We ran PBE+D3(BJ) on SnMgO2 [P4mm] and found that its volume is 17.1 Å^3/atom.

We ran GGA-PBE on ScTiN2 [Pmmn] (-1% uniaxial strain along [010]) and found that its volume is 10.4 Å^3/atom.

We ran PBE+D3(BJ) on GaB3N3As [Cm] and found that its volume is 12.0 Å^3/atom.

When IrTaO4 [P21/c] is calculated with r²SCAN, the volume is 10.3 Å^3/atom.

Experimentally, VCrO4 (Cmcm) has a volume of 11.38 Å³/atom (diffraction). When orthorhombic VCrO4 [Cmcm] is calculated with GGA-PBE, the volume is 11.9 Å^3/atom.

We ran PET-OMAD-S (machine-learned potential) on Zn3Ni3Ge2 [Pmm2] and found that its volume is 12.5 Å^3/atom.

When Al2Cd4AgIr [R3m] (at a pressure of 15 GPa) is calculated with PET-OMat-S (machine-learned potential), the volume is 16.3 Å^3/atom.

We ran MACE-MPA-0 (machine-learned potential) on 3C-GeC ((001) biaxial strain, ε = +1%) and found that its volume is 12.5 Å^3/atom.

Experiment gives unstrained CdS (F-43m) a volume of 24.81 Å³/atom (diffraction). We ran GGA-PBE on cubic CdS [F-43m] ((001) biaxial strain, ε = -1%) and found that its volume is 25.9 Å^3/atom.

As measured, Sn (I41/amd) has a volume of 27.06 Å³/atom (298 K, diffraction). We ran PET-OMAD-S (machine-learned potential) on Sn [Imma] and found that its volume is 26.8 Å^3/atom.

When ordered W0.5Mo0.5O3 [P21] (under uniaxial strain of +3% in the [100] direction) is calculated with GGA-PBEsol, the volume is 13.9 Å^3/atom.

When Ag2AuTi [P4/mmm] is calculated with EAM (force field), the volume is 17.5 Å^3/atom.

We ran CHGNet 0.3.0 (machine-learned potential) on AgO2 [P42/mnm] (remark: doubtful: it relaxed to a cell whose proportions differ from the given one's by over 8%) and found that its volume is 18.1 Å^3/atom.

We ran r²SCAN on Cu3AgO2 [Cmce] ((001) biaxial strain, ε = +2%) and found that its volume is 14.2 Å^3/atom.

In the lab, Al (Fm-3m) shows a volume of 16.41 Å³/atom (diffraction). When face-centered cubic Al is calculated with LDA, the volume is 15.8 Å^3/atom.

We ran GGA-PBE on Mo3Ti [Cmmm] and found that its volume is 15.9 Å^3/atom.